Simulation summary

## Sr2OTe [P4/nmm, no. 129]
PBEsol results
remark: doubtful: two programs disagree under PBEsol
ΔHf: -2.29 eV per atom

## MgHg6Se5Te2 [R3m, no. 160], (0001) in-plane biaxial strain of -2.4%, no out-of-plane cell relaxation
PBEsol results
strain energy Es: 12.45 meV atom⁻¹
average of the two in-plane principal stresses (tension taken as positive): -2.898 GPa

## TiNiIn5 [P4/mmm, no. 123]
HSE06 results
volume: 20.3 Å^3/atom

## Ga4AlBAs6 [P3m1, no. 156], in the Ga4AlBP6 lattice
r2SCAN results
calculated smallest direct gap: 0.469 eV

## ordered TiPTe0.5Se0.5 [Imm2, no. 44]
MS2 results
electronic density of states near the Fermi level (within about 0.2 eV): 0.082 states/eV per atom

## Fe3NiCo2 [Cmmm, no. 65]
PBEsol+DMFT results
maximum long-time d-shell magnetic moment in the paramagnetic phase: 2.232 μB
maximum equal-time d-shell moment: 2.574 μB

## GaAl2N3 [C222, no. 21]
LDA results
volume: 10.7 Å^3/atom

## BiAlTe3 [P2_1/m, no. 11]
r2SCAN results
calculated band gap Eg: 0.38 eV

## CaCdYZn [P4mm], on the lattice of CaMgYZn
LDA (VWN) results
electronic density of states near the Fermi level (within about 0.2 eV): 0.800 states/eV per atom
average Fermi velocity: 3.441 10⁵ m/s

## ordered Mg0.5Zn0.5S0.25Te0.75 [Pmm2, no. 25], in the Mg2Cd2STe3 lattice
r2SCAN results
remark: without LO-TO splitting
highest-frequency Γ mode without LO–TO splitting: 295 cm^-1

## LaMn2Si2 [I4/mmm]
AM05+SOC results
electronic density of states near the Fermi level (within about 0.2 eV): 0.712 states/eV per atom
largest atomic spin magnetic moment: 1.980 μB
largest orbital moment magnitude on any atom: 0.027 μB
experiment: ordered moment 2.4 μB (for Mn, roughly, the total moment in a canted structure, at 2 K, by neutron diffraction)

## Sr2MgAg [R3m]
r2SCAN results
electronic density of states near the Fermi level (within about 0.2 eV): 0.751 states/eV per atom
average Fermi velocity: 5.063 10⁵ m/s
direction-averaged Drude plasma frequency: 4.309 eV
intraband plasma frequency ωp (E ∥ ab): 4.433 eV
bare c-axis plasma frequency ωp,c: 4.049 eV
orientationally averaged ρλ figure of merit: 18.19 10⁻¹⁶ Ω m²

## Cu2TlAlSeS3 [P1]
PBEsol results
volume: 20.6 Å^3/atom

## ordered GaSb0.5P0.5 [P-4m2, no. 115]
DSH+SOC results
calculated band gap Eg: 0.63 eV

## CaMgGe2Al [I-4m2, no. 119]
MACE-MPA-0 (machine-learned potential) results
remark: without LO-TO splitting
highest-frequency Γ mode without LO–TO splitting: 277 cm^-1

## Ca2PtPd [Fm-3m]
HSEsol results
calculated band gap Eg: 0.00 eV

## Hf3Zn2In [P4/mmm, no. 123], [001] axis strained uniaxially by -0.5%
PBEsol results
remark: without LO-TO splitting
highest-frequency Γ mode without LO–TO splitting: 190 cm^-1

## W2IrRh [Pmm2, no. 25]
mBEEF results
volume: 14.3 Å^3/atom

## B2PSb [R3m, no. 160], ε_biax = +4.5% in the (11-20) plane
PBEsol results
strain energy Es: 54.66 meV atom⁻¹
average of the two in-plane principal stresses (tension taken as positive): 12.32 GPa

## PdAgC4N4 [Cmcm, no. 63]
LDA results
remark: doubtful: it includes the strain energy of another functional's geometry
ΔHf: 0.56 eV per atom

## CsPbCO3F [P-6m2, no. 187], ε_biax = +1% in the (0001) plane
PBEsol+SOC results
remark: without LO-TO splitting
highest-frequency Γ mode without LO–TO splitting: 1401 cm^-1
experiment: unstrained CsPbCO3F (P-6m2): highest zone-centre phonon 1407 cm⁻¹ (vibrational spectroscopy)

## lithium metathiogermanate (Li2GeS3) [Cc, no. 9]
evGW0@r²SCAN results
calculated smallest direct gap: 4.736 eV

## ordered Ga0.5Al0.5P0.5Sb0.5 [P-4m2, no. 115]
HSE06 results
calculated smallest direct gap: 1.048 eV

## Ta2CrMn2Co [C2/m]
BLYP results
electronic density of states near the Fermi level (within about 0.2 eV): 1.296 states/eV per atom